First-principles data

At the DFT-PBEsol level, hexagonal Y3Pt2Ni3 (space group P-62m, hexagonal) shows a mean atomic volume of 17.9 A^3/atom.
At the rMS-RPBEl level, Nb3Ir (space group Pm-3n) (+2.4% biaxial strain in the (111) plane) shows a mean atomic volume of 17.3 A^3/atom. In experiments on unstrained Nb3Ir (Pm-3n), the volume is 16.89 Å³/atom (diffraction).
At the DFT-PBEsol level, tetragonal BaIn6Pb2 (space group P4/mmm, tetragonal) shows a mean atomic volume of 29.5 A^3/atom.
At the DFT-r2SCAN level, monoclinic Ni7AuAl4 (space group Pm, monoclinic) shows a mean atomic volume of 11.9 A^3/atom.
According to PET-OMat-S (machine-learned potential), orthorhombic Ta4ReWTiMn (space group Pmm2, orthorhombic) has a mean atomic volume of 16.4 A^3/atom.
According to PBEsol+D3(BJ), ZnS (space group P42/mnm) has a mean atomic volume of 19.6 A^3/atom. As measured, ZnS (16-layer polytype, P63mc) has a volume of 19.78 Å³/atom (diffraction).
At the PET-OMat-S+D3(BJ) (machine-learned potential) level, monoclinic InAlTeS2 (space group Cm, monoclinic) shows a mean atomic volume of 25.1 A^3/atom.
At the DFT-PBEsol level, monoclinic NaHfPO5 (space group C2/c, monoclinic) (remark: doubtful: two programs disagree under PBEsol) shows a mean atomic volume of 12.7 A^3/atom.
At the SCAN+rVV10 level, B2 IrAl (space group Pm-3m) (+0.75% biaxial strain in the (111) plane) shows a mean atomic volume of 13.1 A^3/atom.
According to DFT-PBEsol, tetragonal ScNiBi2 (space group P4/nmm, tetragonal) (under 1.5 GPa pressure) has a mean atomic volume of 21.2 A^3/atom.
According to DFT-r2SCAN, Nb3WTi2C6 (space group C2/m) has a mean atomic volume of 10.7 A^3/atom.
According to SevenNet-0+D3(BJ) (machine-learned potential), triclinic C5H9I4Hg2NO2 (space group P1, triclinic) has a mean atomic volume of 16.8 A^3/atom.
According to r2SCAN+rVV10, C10H14MgN4O8 (space group P-1) has a mean atomic volume of 9.0 A^3/atom. In experiments on it, the volume is 9.69 Å³/atom (293 K, diffraction).
According to DFT-r2SCAN, monoclinic In3Bi3Te5Se (space group Cm, monoclinic) has a mean atomic volume of 34.6 A^3/atom.
At the DFT-r2SCAN level, Y4CoIrPd (space group P2/m) shows a mean atomic volume of 22.3 A^3/atom.
According to DFT-r2SCAN, Li3VO4 (space group I-43m) has a mean atomic volume of 8.3 A^3/atom. In the lab, Li3VO4 (Pmn21) shows a volume of 10.65 Å³/atom (diffraction).
At the DFT-PBEsol level, tetragonal In4GaN5 (space group I4/m, tetragonal) shows a mean atomic volume of 12.0 A^3/atom.
At the DFT-r2SCAN level, trigonal Ir3CuAl6 (space group P3m1, trigonal) ((0001) biaxial strain, ε = -2%) shows a mean atomic volume of 15.0 A^3/atom.
According to DFT-PBEsol, zircon gadolinium vanadate ((100) biaxial strain, ε = +0.75%) has a mean atomic volume of 13.7 A^3/atom. In the lab, unstrained GdVO4 (I41/amd) shows a volume of 13.86 Å³/atom (293 K, diffraction).
At the CHGNet 0.3.0 (machine-learned potential) level, rhombohedral Cd5S3SeTe (space group R3m, rhombohedral) (under 8 GPa pressure) shows a mean atomic volume of 20.8 A^3/atom.
At the DFT-PBEsol level, rutile vanadium dioxide shows a mean atomic volume of 9.6 A^3/atom. In the lab, it shows a volume of 9.77 Å³/atom (diffraction).
According to DFT-r2SCAN, tetragonal Ba3GeS4 (space group P4/mmm, tetragonal) has a mean atomic volume of 30.4 A^3/atom.
According to DFT-PBEsol, monoclinic Co2Pt2Cu3 (space group C2/m, monoclinic) has a mean atomic volume of 12.4 A^3/atom.
According to r2SCAN+D3(BJ), gray selenium has a mean atomic volume of 27.0 A^3/atom. Experiment gives it a volume of 27.10 Å³/atom (diffraction).